[r2SCAN] B33 HfNi (Cmcm): volume = 16.0 Å³/atom
[HSE06] orthorhombic Rb3AuPb4 (Pmmn): calculated band gap = 0.66 eV
[r2SCAN] monoclinic MnIr5 (C2/m): bulk modulus = 316 GPa
[r2SCAN+rVV10] AsCl3 (P212121), (001) surface: surface energy = 0.10 J/m2
[HSE06] orthorhombic LiCaN (Pnma): calculated band gap = 2.43 eV
[r2SCAN+rVV10] orthorhombic Ca2BiO2(AsO4) (Cmc2_1): volume = 14.4 Å³/atom [observed: volume 14.75 Å³/atom (diffraction)]
[r2SCAN] hexagonal Ni7B3 (P6_3mc): magnetic moment = 0.00 μB/atom
[derived from the RPA on the volume (on r2SCAN's orbitals)] face-centered cubic Rh: density by the RPA = 12.37 g/cm³ [observed: density 12500 kg/m³, or 12.5 g/cm³ (293 K)]
[r2SCAN+U] orthorhombic MgMoO3 (Pnma): magnetic moment = 0.00 μB/atom
[r2SCAN+U+rVV10] rhombohedral K6Na2MnMo6O24·12H2O (R-3m): shear modulus = 12 GPa, Young's modulus = 32 GPa
[r2SCAN+rVV10] cubic Sb (I-43m): density = 4.93 g/cm³, energy above competing phases = 294 meV/atom, cohesive energy = 2.50 eV/atom [observed: Sb (R-3m): density 6691 kg/m³ (293 K), cohesive energy 63 kcal/mol (sublimation enthalpy at 298 K)]
[HSE06] orthorhombic Sr3AlAs3 (Cmce): calculated band gap = 1.59 eV
[derived from the RPA on a second structure type (on r2SCAN's orbitals)] wurtzite LaN: absolute RPA energy difference from the rock-salt form = 57 meV per atom
[r2SCAN] orthorhombic ZrMoN2 (Pnma): calculated band gap = 0.00 eV
[r2SCAN] monoclinic HfTaBeSi (P2_1/m): volume = 15.0 Å³/atom
[r2SCAN] tetragonal TiPt8 (I4/mmm): volume = 15.2 Å³/atom [observed: volume 14.96 Å³/atom (diffraction)]
[r2SCAN] hexagonal Cu3Zn (P-6m2): magnetic moment = 0.00 μB/atom
[HSE06] Na2UO4 (Pccn): calculated least direct gap = 4.03 eV, calculated band gap with spin-orbit coupling = 3.37 eV
[AFQMC on the volume (with the RPA's size correction)] cubic AgAsF6 (Fm-3m): volume by AFQMC = 18.31 Å³ per atom, correction by AFQMC to the volume = 1.0 %
[r2SCAN] tetragonal MnIr4 (I4/m), (121) face: surface energy = 2.31 J/m2
[r2SCAN+DMFT at 600 K with a fixed double counting, paramagnetic] orthorhombic Mo3CoB3 (Cmcm): paramagnet's gap by DMFT = 0.0 eV, mass enhancement by DMFT = 1.17, electronic heat capacity coefficient γ by DMFT, per formula unit = 7.5 mJ/(mol K²), instantaneous local moment by DMFT = 1.718 μB, lasting local moment by DMFT = 0.11 μB
[r2SCAN] damiaoite (PtIn2): calculated band gap = 0.00 eV
[r2SCAN] cubic RaHfO3 (Pm-3m), (210) face: surface energy = 1.46 J/m2
[r2SCAN] tetragonal ScMo2O6 (P4_2/mnm): formation energy = -2.55 eV/atom
[r2SCAN] wurtzite-derived Mg2SbN3: shear modulus = 65 GPa, Young's modulus = 165 GPa
[r2SCAN] tetragonal Mo2N, (105) face: work function = 3.83 eV [observed: Mo2N (phase not stated): work function 5.33 eV]
[r2SCAN+rVV10] orthorhombic Rb6Au2Se (Immm), (123) face: work function = 2.09 eV
[r2SCAN+rVV10] monoclinic RuSbS (P2_1/c): energy given off on taking up O2 = 4.16 eV per molecule, mass that the first step takes up as O2 = 12.6 %
[r2SCAN+U] MnW(PO4)2 (P21/m): magnetic moment = 0.00 μB/atom
[HSE06] Ag2HgSnTeSe3 (Cm): calculated least direct gap = 0.19 eV, calculated band gap with spin-orbit coupling = 0.13 eV
[r2SCAN+rVV10] Hg2CdSe2S (Cmc21), (100) surface: surface energy = 0.28 J/m2
[r2SCAN] Mg3WN4 (Pmn21), (230) surface: surface energy = 1.33 J/m2